vaterite CaCO3 (Cc model): calculated and measured properties

### Volume
| source | value | notes |
|---|---|---|
| lab | 12.37 Å³/atom | diffraction |
| r2SCAN meta-GGA | 12.48 Å³/atom | calculated |